DFT results

| crystal | symmetry | case | theory | remark | result | observed |
|---|---|---|---|---|---|---|
| Pb2TeS | R-3m | +2% strain applied along the [11-20] axis | WC | - | theoretical band gap 0.27 eV | - |
| MnS2 | Fd-3m | spins alternating (001) planes | DFT (PBEsol) | - | volume 16.7 Å³/atom | MnS2 (Pa-3): volume 18.76 Å³/atom (diffraction) |
| MgPbSe2 | R3m | - | RPBE+U | - | lowest optical phonon at the zone centre (negative if imaginary) 29.55 cm⁻¹ | - |
| Al3Ni2 | P4/mmm | keeping the Fe3Ni2 lattice | DFT (PBE) | - | theoretical band gap 0.00 eV | - |
| ScCu2InO4 | C2/m | -2.25% (001) biaxial strain | DFT (PBEsol) | - | lattice constant a 11.30 Å; lattice constant b 3.180 Å; lattice constant c 5.762 Å; density 5.665 g/cm³; mean distance to the nearest neighbour 1.878 Å; shortest distance from O to its first shell of neighbours 1.795 Å | - |
| Si5C3 | P-43m | - | DFT (PBE) | - | volume 12.9 Å³/atom | - |
| MnCoNi6 | R-3m | at 4 GPa | DFT (PBEsol) | - | lattice constant a 3.904 Å; lattice constant c 19.11 Å; density 9.203 g/cm³; mean distance to the nearest neighbour 2.377 Å; shortest distance from Mn to its first shell of neighbours 2.395 Å; longest distance from Mn to its first shell of neighbours 2.395 Å | - |
| SrMgCl4 | Cmc2_1 | - | PBEsol+D3(BJ) | - | theoretical smallest direct gap 4.716 eV | - |
| high quartz (silica) | - | under uniaxial strain of +1% in the [0001] direction, other dimensions fixed | PBE+D3 | doubtful | hole mass (harmonic mean over directions) 2.590 m_e | - |
| HgCd3S2Se2 | P3m1 | +2% (0001) biaxial strain | HSE06@PBE | - | theoretical smallest direct gap 1.110 eV | - |
| TaSi4C5 | Cm | - | PET-OMat-S (machine-learned potential) | without LO-TO splitting | highest zone-center phonon frequency 838 cm-1 | - |
| cubic perovskite strontium ferrate(IV) | - | - | DFT (PBEsol) | - | formation energy -2.11 eV/atom | - |
| CoNiSi4 | R-3m | - | DFT (PBEsol) | - | lattice constant a 3.769 Å; lattice constant c 18.51 Å; density 5.032 g/cm³; mean distance to the nearest neighbour 2.291 Å | - |
| WMoO4 | Cm | at 4.5 GPa | PBE+D3(BJ) | - | hole mass (harmonic mean over directions) 0.416 m_e | - |
| rock-salt zirconium nitride | Fm-3m | +2.4% (001) biaxial strain | DFT (PBEsol) | - | density 7.128 g/cm³; mean distance to the nearest neighbour 2.257 Å; shortest distance from Zr to its first shell of neighbours 2.257 Å; longest distance from Zr to its first shell of neighbours 2.331 Å; strain normal to the (001) plane -0.859 % | unstrained ZrN (Fm-3m): density 7.29 g/cm³ |
| Fe4Ni | R-3m | at 6 GPa | DFT (PBE) | - | change in volume -9.783 % | - |